Computed values

Task: estimate the MACE-MPA-0 (machine-learned potential) result for Cd₄HfSnO₈ [P2/m, no. 10].
Answer: compression modulus 132 GPa

Task: estimate the WC result for Hf₂PbC MAX phase.
Answer: average DOS within approximately ±0.2 eV of the Fermi level 0.382 states/eV per atom

Task: estimate the GGA-PBE result for Zn₂SnGeO₆ [R3, no. 146] (ε_biax = +1% in the (0001) plane).
Answer: theoretical band gap 1.12 eV

Task: estimate the HSEsol result for Zr11VO24 [Pmm2] (+3% biaxial strain in the (001) plane, other dimensions held).
Answer: largest local magnetic moment (spin contribution) 0.781 μ_B

Task: estimate the GGA-PBE result for sulvanite-type Cu₃TaS₄.
Answer: theoretical band gap 1.91 eV
Experiment gives it a band gap of 2.75 eV (powder, optical measurement).

Task: estimate the revPBE result for elpasolite Cs₂NaYCl₆ (external pressure of 0.5 GPa).
Answer: electron effective mass m* 1.49 m_0

Q: What does CHGNet 0.3.0 (machine-learned potential) give for Sn3SSe2 [P-3m1]?
A: The frequency of the lowest Γ-point optical mode (negative values denote imaginary frequencies) is 28.44 cm^-1.

Task: estimate the Tersoff (force field) result for BC8 Ge.
Answer: atomic volume 21.0 Å3/atom
Experiment gives Ge (Fd-3m) a volume of 22.63 Å³/atom (diffraction).

Task: estimate the PBE+D3(BJ) result for GeF₂ [Pnma, no. 62] (ε_biax = -1.5% in the (001) plane) (remark: doubtful).
Answer: hole eff. mass (directional harmonic avg.) 3.570 m_0

Task: estimate the GGA-PBE result for α-LiAlO₂ (ε_biax = +2.4% in the (0001) plane).
Answer: static εr 15.1

Task: estimate the GGA-PBEsol result for LuCo₄B [P6/mmm, no. 191] (FM state).
Answer: magnetization M 0.58 μB per atom
When LuCo4B (P6/mmm) is measured, the saturation moment per atom is 0.357 μB.

Q: What does LDA give for Eu₄Ag₃InAs₄ [P6̄m2, no. 187] (external pressure of 1.5 GPa)?
A: The volume change is -2.492 %.

Task: estimate the HSE06@PBE result for rutile SnO₂ [P4₂/mnm, no. 136] (+3.38% [100]/[001] shear strain).
Answer: theoretical direct band gap 2.711 eV
Measurements on unstrained SnO2 (P42/mnm) find an optical gap of 3.63 eV (powder, diffuse reflectance).

Q: What does GGA-PBE give for ZrWGe₄ [P2, no. 3]?
A: The formation energy per atom is -0.22 eV per atom.

Q: What does rev-vdW-DF2 give for FeSe [Cmme, no. 67]?
A: The magnetization M is 0.00 μB per atom.

Task: estimate the HSEsol result for Lu₄In₄AlGaN₁₀ [Pm, no. 6].
Answer: theoretical band gap 2.50 eV

Task: estimate the GGA-PBEsol result for La₂I₃Br₃ [P6̄, no. 174].
Answer: electron effective mass m* 1.77 m_0

Q: What does MACE-MPA-0 (machine-learned potential) give for GaAlAs2 [Cm]?
A: The atomic volume is 23.6 Å3/atom.

Task: estimate the r²SCAN result for InAl2N3 [Cmc21].
Answer: electron effective mass m* 0.26 m_0

Task: estimate the GGA-PBE result for Cd₆S₃Se₂Te [P31m, no. 157] ([11̄00] axis strained uniaxially by -1.5%).
Answer: theoretical direct band gap 0.446 eV

Q: What does GGA-PBE give for PbSnCO [P3m1, no. 156] (remark: doubtful: it includes the strain energy of another functional's geometry)?
A: The formation energy per atom is 0.08 eV per atom.

Task: estimate the GGA-PBEsol result for MgCdCu₂O₄ [R3m, no. 160].
Answer: magnetization M 0.08 μB per atom

Task: estimate the PBE+D3(BJ) result for InGaAsSb [R3m] (+3% biaxial strain in the (0001) plane).
Answer: average DOS within approximately ±0.2 eV of the Fermi level 0.090 states/eV per atom

Q: What does PET-OMat-S (machine-learned potential) give for ThPd2Ge2 [I4/mmm]?
A: The atomic volume is 19.2 Å3/atom.